Computed values

Crystal; Symmetry; Case; Functional; Calculated energy band gap [eV]; measured
PdSe2; Pa-3; (010) surface, 9.0 Å film; HSE06; 0.00; bulk PdSe2 (Pbca): band gap = 0.4 eV (powder, resistivity)
WMoAl2N4; P3m1; (11-20)-oriented surface, 4.5 Å film; HISS; 0.74; -
Ti3GaO6; R3; -; rMS-RPBEl; 0.00; -
LaPd2Au; Pmma; (001)-oriented surface, 6.8 Å film; HSE06; 0.00; -
Rb2SrZn2Se2S2; Cm; -; GW (G₀W₀@HSE06); 3.56; -
W3S2Te4; P-6m2; -; r2SCAN+rVV10; 0.00; -
TiW; Cmme; (010)-oriented surface, 4.5 Å film; PBEsol; 0.00; -
Cu4In; Imma; -; HSE06; 0.00; -